Computed values

- AlIn₃N₄ (space group No. 47): PBEsol volume 11.9 Å3/atom
- zinc-blende InP (space group F-43m), (110) surface, 16.6 Å film: PBEsol+D3(BJ) (remark: doubtful: it includes the strain energy of another functional's geometry) E_surf 0.94 J/m² [experiment: surface energy = 0.86 J/m² ((110) face, fracture surface energy)]
- Fe₂GeSi (space group No. 4), (100) facet, 4.6 Å film: LDA average DOS within approximately ±0.2 eV of the Fermi level 0.709 states/eV per atom, spin polarization near EF -32.18 %, largest local spin magnetic moment μ_spin 2.224 μ_B
- MnP-type NiSi (space group Pnma), (100) surface, 7.8 Å film: PBE average DOS within approximately ±0.2 eV of the Fermi level 0.558 states/eV per atom
- IrHfSi₂ (space group No. 31), (100) facet, 8.1 Å film: PBE calculated band gap Eg 0.00 eV
- W₂Nb₅TiC₄ (space group No. 6): r²SCAN (remark: doubtful: it includes the strain energy of another functional's geometry) formation enthalpy -0.54 eV/atom
- AlSc₅N₆ (space group No. 12): SevenNet-0 (machine-learned potential) formation enthalpy -1.80 eV/atom
- WNbS₂Se₂ (space group No. 8), two-dimensional structure, 2 layers: rev-vdW-DF2 average DOS within approximately ±0.2 eV of the Fermi level 0.543 states/eV per atom
- YCaPS (space group No. 47), neutral yttrium vacancy (V_{Y}), under -1.6% of biaxial strain in the (100) plane (on the ordered crystal's own axes), 32-atom cell, from the pure elements: PBEsol defect formation energy 7.23 eV
- MnCdSe₂ (space group No. 160): MACE-MPA-0+D3(BJ) (machine-learned potential) Voigt–Reuss–Hill shear modulus 10.58 GPa, isotropic Young's modulus in the Voigt–Reuss–Hill (VRH) scheme 29.39 GPa, elastic constant C11 66.77 GPa, elastic constant C12 40.53 GPa, elastic constant C13 31.23 GPa, elastic constant C33 59.80 GPa
- yttrium platinum antimonide (space group No. 216), (110) facet, 9.2 Å film: HSE06 ionisation energy 3.72 eV
- CuZrSiAs (space group No. 129): r²SCAN a-axis length 3.651 Å, c-axis lattice parameter 9.715 Å [experiment: a = 3.674, c = 9.571 Å]